Simulation summary

Calculations on FeGaSi (space group F-43m) (on the lattice of FeGaGe) with PBEsol+SOC yield a magnetization M of 0.0 Bohr magnetons per atom.

Calculations on Au3Ag5V2 (space group #38) with r²SCAN yield a magnetization M of 0.5 Bohr magnetons per atom.

With r²SCAN, we obtain for AuNi2Pt3 (space group #123) a magnetization M of 0.5 Bohr magnetons per atom.

With WC, we obtain for L12 Mn3Ge (space group #221) (+2.4% uniaxial strain along [001]) a magnetization M of 1.8 Bohr magnetons per atom. Experiment gives unstrained Mn3Ge (D0_22, I4/mmm) a saturation moment per atom of 0.23 μB (298 K, composition Mn3.4Ge).

Calculations on MoVTe4 (space group P-6m2) (-1.5% uniaxial strain along [1-100]) with optB88-vdW yield a magnetization M of 0.2 Bohr magnetons per atom.

With DFT-LDA, we obtain for CuLaSi (space group #187) (on the lattice of LaZnSi) a magnetization M of 0.0 Bohr magnetons per atom.

With TM, we obtain for Cd2ZnFe9 (space group #65) (remark: doubtful: the run may have ended in a false, metastable or unconverged electronic or spin state) a magnetization M of 1.7 Bohr magnetons per atom.

Calculations on Fe3PtB2 (space group Fmm2) with optB86b-vdW yield a magnetization M of 1.1 Bohr magnetons per atom.

Calculations on V2Co3Al (space group P4/mmm) with optPBE-vdW yield a magnetization M of 0.7 Bohr magnetons per atom.

With MS0, we obtain for Pt5PdCo2 (space group #139) a magnetization M of 0.8 Bohr magnetons per atom.

Calculations on Au2VZr5 (space group #115) with BEEF-vdW (remark: not the ground state) yield a magnetization M of 0.1 Bohr magnetons per atom.

Calculations on Mn2MgSe2Te (space group #44) with TM (remark: not the ground state) yield a magnetization M of 1.7 Bohr magnetons per atom.

Calculations on D022 VPt3 (space group I4/mmm) (+3% biaxial strain in the (100) plane) with HSE yield a magnetization M of 0.3 Bohr magnetons per atom. Measurements on unstrained VPt3 (I4/mmm) find a saturation moment per atom of 0.025 μB (4.2 K, high-field magnetization to 150 kOe).

Calculations on MnCu4Se4 (space group #121) with HSE yield a magnetization M of 0.3 Bohr magnetons per atom.

Calculations on CuAu-I-type PdMn (+1% biaxial strain in the (001) plane) with SOGGA yield a magnetization M of 0.0 Bohr magnetons per atom.

With HISS, we obtain for Au2Mn (space group #139) (on the lattice of TiAu2) a magnetization M of 1.5 Bohr magnetons per atom. In the lab, unstrained Au2Mn (tetragonal, I4/mmm) shows a saturation moment per atom of 1.13 μB (in a saturating field, field-induced ferromagnetic state, fields up to 300 kOe, pulsed-field magnetization).